compound  symmetry  case  experiment  functional  remark  result
Gd2Tl3Sn3  Pmmm  (112) surface  -  DFT-r2SCAN  -  WF 3.80 eV
glaserite-type K3O8ScV2  -  -  volume = 15.36 Å³/atom (293 K, diffraction)  DFT-r2SCAN  -  volume 15.2 Å³/atom
triclinic K2Cd(SeO4)2·2H2O  P-1  (112) face  -  DFT-r2SCAN  -  E_surf 0.31 J/m²
monoclinic Cu2S2Se2SiZn  C2  Ni replacing Cu (NiCu)  -  the study of a defect (r2SCAN, against HSE06's band edges)  -  ΔHf of the defect at EF = E_VBM + Eg/2 in its most favorable growth limit 1.07 eV
orthorhombic Al3BaCu2  Cmcm  (530) face  -  r2SCAN+rVV10  perhaps lowered by a distortion  E_surf 1.15 J/m²
orthorhombic Ce4Ni3Pt  Pmm2  -  -  DFT-r2SCAN  -  bulk modulus 59 GPa
monoclinic MoO5Zr  C2/c  -  -  DD-r2SCANH with spin-orbit coupling  -  calculated electronic band gap 4.92 eV
hexagonal InPdTb  P-62m  -  -  DFT-r2SCAN  -  crystal density 9.67 g/cm3; formation energy ΔEcp relative to the most competing phases -39 meV per atom; density of states at the Fermi level 0.82 per eV per atom
monoclinic Al2S3  Cc  spin-restricted  Al2S3 (P61): formation enthalpy = -724 kJ/mol (single crystal, 298 K)  r2SCAN+rVV10  -  ΔEf -1.25 eV/atom
sulvanite-type Cu3TaTe4  -  temperature: 300, doping: 20  -  scattering in proportion to the density of states in r2SCAN with spin-orbit coupling  -  Seebeck coefficient at 300 K and an electron concentration of 10²⁰ cm⁻³ with a scattering rate proportional to the density of states -187 μV K⁻¹; Seebeck coefficient α at 300 K for 10²⁰ cm⁻³ hole doping with relaxation time τ ∝ 1/DOS 56 μV K⁻¹
triclinic WO3  P-1  start: r²SCAN  band gap = 2.6 eV (δ (triclinic), before transition to ε phase near -40 C)  GW (G0W0 from r2SCAN)  -  calculated electronic band gap 3.21 eV
orthorhombic AgSTl  Pnma  -  -  DFT-r2SCAN  -  crystal density 7.84 g/cm3; formation energy ΔEcp relative to the most competing phases 13 meV per atom; atomization energy per atom 2.92 eV/atom
Ti4TaGe3  I4/mcm  (101) surface  -  DFT-r2SCAN  -  WF 3.89 eV
rhombohedral N4Sc5  R-3m  (0001) face  -  DFT-r2SCAN  -  WF 4.75 eV
Cs2CoO3  Cmce  -  -  r2SCAN+U  -  elongation of the crystal's equilibrium form 1.642; Wulff shape flatness 1.59; fraction of the Wulff shape covered by the predominant {hkl} family 49 %; surface energy weighted by Wulff facet area fractions 0.22 J/m²; formation energy E_f of 5 nm NPs -1.350 eV/atom; sphericity Ψ of the equilibrium particle shape 0.78
monoclinic Au4Ba5Mg4  C2/m  -  -  DFT-r2SCAN  -  bulk modulus 20 GPa
Heusler Co2GaTa  -  -  -  DFT-r2SCAN  -  shear modulus μ 107 GPa; tensile modulus 276 GPa
orthorhombic AlSc3Si2  Cmcm  -  -  r2SCAN+rVV10  -  ΔEf -0.74 eV/atom
rhombohedral Ir4MgSc3  R-3m  -  -  DFT-r2SCAN  45% if the elements aren't told apart  fraction of the Wulff shape covered by the predominant {hkl} family 23.3 %
rhombohedral Ba24Nb15O64V  R3m  -  -  DFT-HSE06  -  calculated electronic band gap 5.77 eV
ZnHfO3  R-3c  -  -  DFT-r2SCAN  -  volume 11.8 Å³/atom
Eu  Cmme  -  -  DFT-r2SCAN  -  ΔEf 0.00 eV/atom
Cu2HgSnSe2S2  C2  -  -  DFT-r2SCAN  -  total magnetic moment per atom 0.00 μB per atom
monoclinic RuTa6W3  P21/m  -  -  DFT-r2SCAN  -  total magnetic moment per atom 0.00 μB per atom